According to DFT-PBE, ordered Ga<sub>0.5</sub>Al<sub>0.5</sub>As<sub>0.5</sub>Sb<sub>0.5</sub> (P3m1) has a lowest optical-branch frequency at the BZ center (negative for an imaginary mode) of 50.50 cm⁻¹.
At the DFT-PBE level, delta-MoN (P63mc) (+2% biaxial strain in the (0001) plane) shows an energy difference ΔE with respect to the unstrained lattice of 13.60 meV per atom and a mean biaxial stress (tension positive) of 10.49 GPa.
At the DFT (LDA) level, PbTiO<sub>3</sub> (P4mm) ((100) biaxial strain, ε = +2.4%) shows a computed bandgap energy of 1.49 eV.
At the PBE0@PBE level, Lu2Ge2O5 (P-3m1) shows a computed bandgap energy of 2.24 eV.
At the PET-OMat-S (machine-learned potential) level, WP (P-6m2) (at 2.5 GPa) shows a V/N of 14.4 A^3/atom. Experiment gives WP (Pnma) at ambient pressure a volume of 14.39 Å³/atom (diffraction).
At the SCAN level, cubic CsGeI<sub>3</sub> shows a directionally averaged hole effective mass (harmonic mean) of 0.050 m₀.
At the rSCAN level, MnFe<sub>3</sub> (P2/m) shows a total magnetic moment per atom of 2.87 Bohr magnetons per atom.
According to PET-OMat-S (machine-learned potential), W (Im-3m) has a V/N of 16.2 A^3/atom. When it is measured, the volume is 15.85 Å³/atom (diffraction).
At the DFT-r2SCAN level, an ultrathin sheet of WTe<sub>2</sub> shows an E<sub>vac</sub> − E<sub>CBM</sub> of 3.75 eV.
According to DFT-r2SCAN, Ta<sub>2</sub>W<sub>3</sub>CN<sub>4</sub> (P-6m2) ((11-20) biaxial strain, ε = -1%) has a density of states within about 0.2 eV of the Fermi energy of 0.373 states/eV per atom, an energy difference ΔE with respect to the unstrained lattice of 5.587 meV per atom and a mean biaxial stress (tension positive) of -8.004 GPa.
According to DFT-PBE, LaFeRhGe4 (Pnma) has a lattice constant a of 17.49 Å, a unit-cell parameter b of 4.250 Å and a c lattice constant of 6.687 Å.
According to SevenNet-l3i5 (machine-learned potential), CdZrCSe (P3m1) (remark: without LO-TO splitting) has a highest optical phonon frequency at Γ of 658 cm⁻¹.